First-principles data

r2SCANh gives wurtzite CuCl [P63mc] (+1.6% uniaxial strain along [1-100], other dimensions held) a calculated band gap of 1.84 eV. When unstrained CuCl (γ) is measured, the band gap is 3.4 eV (direct).
r2SCAN predicts that Pb$_2$ScTaO$_6$ [Amm2, no. 38] has a calculated smallest direct gap of 3.355 eV.
PBEsol predicts that NaH$_2$AlCO$_5$ [Imma, no. 74] (-2% [001] uniaxial strain) (remark: doubtful) has a hole mass (harmonic mean over directions) of 3.663 m_e.
rev-vdW-DF2 gives PbHgS2 [P3m1] a hole mass (harmonic mean over directions) of 0.684 m_e.
PBE gives Ge$_2$ZrTiO$_6$ [P4/mmm, no. 123] a calculated band gap of 1.03 eV.
LDA+SOC predicts that Mg$_4$CBr$_4$ [I4/mmm, no. 139] has a calculated band gap of 0.82 eV.
rigid-ion Morse (force field) gives MgO [R$\bar{3}$m, no. 166] a volume of 9.6 Å³/atom. When MgO (Fm-3m) is measured, the volume is 9.33 Å³/atom (298 K, diffraction).
PET-MAD-S 1.6 (machine-learned potential) gives InAlN2 [P4/mmm] a shear modulus (Hill average) of 144.9 GPa, a Young's modulus (Hill average) of 357.4 GPa, an elastic constant C11 of 454.8 GPa, an elastic constant C12 of 56.37 GPa, an elastic constant C13 of 160.2 GPa and an elastic constant C33 of 347.5 GPa.
PBEsol predicts that Mn$_2$ZrTiO$_6$ [R3, no. 146] has a formation energy of -2.53 eV/atom.
PBE gives CoCuSi$_2$ [Pmc2$_1$, no. 26] (biaxially strained by +2.25% in the (001) plane, cell otherwise fixed) a calculated band gap of 0.00 eV.
PBEsol predicts that Sn$_3$Ge$_2$Si [Cm, no. 8] (uniaxial ε_[100] = -3.6%, ε$_⊥$ = 0) has a density of states within about 0.2 eV of the Fermi level of 0.078 states/eV per atom, an energy relative to the unstrained cell of 13.30 meV/atom and a uniaxial stress, positive in tension of -4.190 GPa.
Stillinger-Weber (force field) predicts that Cd$_2$ZnTe$_3$ [I$\bar{4}$m2, no. 119] (biaxial ε$_∥$ = -3%, (001) plane) has a volume of 31.1 Å³/atom.
PBEsol predicts that Pb$_2$Ti$_4$O$_9$F$_2$ [C2/m, no. 12] (sheared by +3.38% between the [010] and [100] axes) has an energy relative to the unstrained cell of 2.553 meV/atom and a shear stress of 1.958 GPa.
GFN1-xTB (tight binding) predicts that NiSi [Pmmn, no. 59] (at a pressure of 4 GPa) (remark: doubtful: it relaxed to a cell whose proportions differ from the given one's by over 8%) has a volume of 13.0 Å³/atom. In experiments on NiSi (Pnma) at ambient pressure, the volume is 12.10 Å³/atom (diffraction).
PBEsol predicts that VOS [Pmn2$_1$, no. 31] has a volume of 13.2 Å³/atom.
PW91 predicts that a 2D slab of PtSSe (strained -1% along both in-plane axes) (remark: doubtful) has an ionization energy of 6.37 eV.
PBEsol gives a sheet of Bi2Sb2SeS3Te2 an electron affinity of 4.85 eV.
PBE predicts that In$_3$Sc$_3$B$_2$N$_8$ [P3m1, no. 156] has a calculated smallest direct gap of 0.399 eV.
PBEsol predicts that Ga$_2$AlAsSb$_2$ [P3m1, no. 156] has a bulk modulus of 56 GPa.
PET-OMat-S (machine-learned potential) predicts that Pd4Au3Ag2Sn3 [P-3m1] (+2.4% biaxial strain in the (11-20) plane, other dimensions held) has an energy relative to the unstrained cell of 13.44 meV/atom and a mean in-plane stress, positive in tension of 4.585 GPa.
BLYP gives RuNbO$_4$ [Cmmm, no. 65] (at a pressure of 5 GPa) a density of states within about 0.2 eV of the Fermi level of 0.682 states/eV per atom and a spin polarisation near the Fermi level of -20.68 %.
RPBE gives zinc-blende Sn$_{0.5}$Ge$_{0.5}$ (biaxial ε$_∥$ = -1.5%, (001) plane) a volume of 30.5 Å³/atom.
PBEsol gives Cs2CdS2O6 [R-3m] (at 3 GPa) a change in volume of -6.794 %.
vdW-DF-C09 gives TlHg$_3$ [Pm$\bar{3}$m, no. 221] a density of states within about 0.2 eV of the Fermi level of 0.239 states/eV per atom.
r2SCAN gives ordered In$_{0.75}$Ga$_{0.25}$P [Amm2, no. 38] (sheared by +3.38% between the [100] and [010] axes) a lowest optical phonon at the zone centre (negative if imaginary) of 55.12 cm⁻¹.
PBEsol gives 2H-CuAlO2 [P63/mmc] (at 5 GPa) a static dielectric constant of 9.5. Experiment gives CuAlO2 (R-3m) at ambient pressure a static permittivity of 9.3 (single crystal, in the basal plane, infrared reflectance and fringe fit).
PBE predicts that NaAgSe [P4/nmm, no. 129] has a shear modulus (Hill average) of 16.44 GPa, a Young's modulus (Hill average) of 42.85 GPa, an elastic constant C11 of 61.34 GPa, an elastic constant C12 of 17.85 GPa and an elastic constant C13 of 27.60 GPa.
PBEsol gives GaAl2B3N6 [P3m1] a hole mass (harmonic mean over directions) of 0.703 m_e, a shear modulus (Hill average) of 139.7 GPa, a Young's modulus (Hill average) of 353.5 GPa, an elastic constant C11 of 423.5 GPa and an elastic constant C12 of 165.8 GPa.
HSE06@PBE predicts that ordered Sn$_{0.5}$Si$_{0.5}$C [P3m1, no. 156] has a calculated band gap of 1.56 eV.
PBE predicts that In$_2$MoO$_6$ [P4$_2$/mnm, no. 136] has a mean electron effective mass of 0.57 m_e.
WC gives quartz-type GeO$_2$ (-0.75% [1$\bar{1}$00] uniaxial strain) a volume of 13.2 Å³/atom. When unstrained GeO2 (P3221) is measured, the volume is 13.53 Å³/atom (diffraction).
PBE gives rutile WO$_2$ [P4$_2$/mnm, no. 136] a volume of 11.3 Å³/atom. In the lab, WO2 (P21/c) shows a volume of 11.09 Å³/atom (diffraction).